Q: What does r2SCAN give for double perovskite AlCa2NbO6?
A: The volume per atom is 11.1 Å^3/atom.

Task: estimate the HSE06+D3 result for Ba3Hf2O7 (space group I4/mmm).
Answer: volume per atom 15.4 Å^3/atom

Task: estimate the r2SCAN result for Be5H12K2 (space group P1) (no spin).
Answer: volume per atom 10.8 Å^3/atom

Task: estimate the r2SCAN result for Ba3Pb5 (space group Cmcm).
Answer: volume per atom 37.4 Å^3/atom
Experimentally, Ba3Pb5 (Cmcm) has a volume of 35.91 Å³/atom (diffraction).

Q: What does r2SCAN give for Al3Fe5O12 (space group P1)?
A: The volume per atom is 9.5 Å^3/atom.

Task: estimate the r2SCAN result for Ho2NiSn6 (space group Cmmm).
Answer: volume per atom 23.9 Å^3/atom

Task: estimate the r2SCAN result for As5Ba3Fe8Ge3 (space group Amm2).
Answer: volume per atom 22.5 Å^3/atom

Q: What does r²SCAN+U give for F2Li2O4PV (space group C2)?
A: The volume per atom is 9.8 Å^3/atom.